First-principles data

SrCr4Se8 (space group R-3m), spins ferromagnetic
functional: DFT-r2SCAN
total magnetic moment per atom: 0.82 μ_B/atom

Ca6La (space group R-3, no. 148)
functional: PET-OMat-S (machine-learned potential)
c11: 30.87 GPa
c12: 11.23 GPa
c13: 8.22 GPa
c33: 37.61 GPa
c44: 4.44 GPa

Ni5Pt2Fe2Mn (space group P4/mmm, no. 123)
functional: DFT-r2SCAN
atomic volume: 12.3 A^3/atom

Mn3CoFe2 (space group P2/m, no. 10), (010) in-plane biaxial strain of -1.5%
functional: DFT-r2SCAN
remark: doubtful
DOS within ~0.4 eV of E_F: 1.076 states/eV per atom
maximum atom-resolved spin moment: 2.438 μ_B

MnP-type PdGe (space group Pnma, no. 62), P = 5 GPa
functional: MS2
calculated E_g: 0.00 eV

C8H6S2 (space group P21/c, no. 14)
functional: PET-OMat-S+D3(BJ) (machine-learned potential)
atomic volume: 11.6 A^3/atom
expt.: volume = 11.85 Å³/atom (173 K, diffraction)

PbLa (space group Pm-3m, no. 221)
functional: HSEsol+SOC
atomic volume: 31.0 A^3/atom

ZnAuRhV (space group I-4m2, no. 119), at the lattice parameters of TaRhAuZn
functional: DFT (LDA)
total magnetic moment per atom: 0.32 μ_B/atom

TiCoCl6 (space group R-3, no. 148)
functional: PBE0
onset energy of strong light absorption (abs. coeff. 10/μm): 3.958 eV
reflectivity at 589 nm: 13.96 %
n(589 nm): 2.193
optical extinction coefficient at a wavelength of 589 nm: 0.000
n(193 nm): 1.584
optical extinction coefficient at a wavelength of 193 nm: 1.166

ordered Hf2NiAs0.75P0.25 (space group Cm, no. 8), (001) in-plane biaxial strain of +0.75%
functional: rev-vdW-DF2
calculated E_g: 0.00 eV

Sn2Y (space group Cmcm, no. 63)
functional: vdW-DF3-opt2
formation energy: -0.67 eV atom⁻¹
expt.: formation enthalpy = -194.5 kJ/mol (direct isoperibol calorimetry)

N (space group P-1, no. 2)
functional: rev-vdW-DF2
remark: doubtful
harmonic mean of the directional hole effective masses: 5.077 m₀

Mg4BaGeSi2 (space group P4/mmm, no. 123)
functional: DFT-r2SCAN
DOS within ~0.2 eV of E_F: 0.118 states/eV per atom
G_Hill: 47.46 GPa
Young's modulus (Voigt–Reuss–Hill average): 110.6 GPa
c11: 119.1 GPa
c12: 21.77 GPa
c13: 26.47 GPa

Ce4Pt3GeIn2 (space group Amm2, no. 38)
functional: DFT-r2SCAN
remark: doubtful: the average over energy may be far from the value at the Fermi level itself, and can even change the other way
DOS within ~0.2 eV of E_F: 1.499 states/eV per atom

ordered AcY2O4I0.5Br0.5 (space group I4/mmm, no. 139)
functional: DFT-HSE06
calculated lowest direct band-gap energy E_dir: 3.376 eV

Pb4GeS5 (space group I4, no. 79)
functional: optB88-vdW
remark: doubtful: it includes the strain energy of another functional's geometry
formation energy: -0.66 eV atom⁻¹

AgSb2F12 (space group P-1, no. 2), (001) in-plane biaxial strain of -0.8%
functional: r2SCAN+D3(BJ)
a-axis lattice constant: 5.035 Å
lattice parameter b: 5.381 Å
cell length c: 8.645 Å
density: 4.607 g/cm^3
mean nearest-neighbor separation: 1.912 Å
distance from silver to the closest atom in its first coordination shell: 2.115 Å
expt.: AgSb2F12 (P-1): a = 5.224, b = 5.467, c = 8.779 Å (single crystal, single-crystal X-ray diffraction, on the paper's own axes)

InAlFe3Si3 (space group P-1, no. 2), (001) in-plane biaxial strain of +1%
functional: DFT-HSE06
longest Fe bond length in the first coordination shell: 2.871 Å
strain perpendicular to the (001) plane: -0.577 %

C10H10Br2N2Pd (space group C2/m, no. 12), (100) in-plane biaxial strain of -3%
functional: rVV10
remark: doubtful
harmonic mean of the directional hole effective masses: 2.694 m₀

MgBe3Se4 (space group P-43m)
functional: DFT-r2SCAN
atomic volume: 19.4 A^3/atom

Cd5TiSc4 (space group P4/mmm, no. 123)
functional: TM
formation energy: -0.21 eV atom⁻¹

MgPbS2 (space group Pmc21)
functional: DD-RSH-CAM
calculated E_g: 3.09 eV

Pd3MnHf4 (space group P4/mmm, no. 123)
functional: DFT-HSE06
calculated E_g: 0.00 eV

Rh2YMgGe2 (space group P-3m1, no. 164)
functional: DFT-PBEsol
K_0: 117 GPa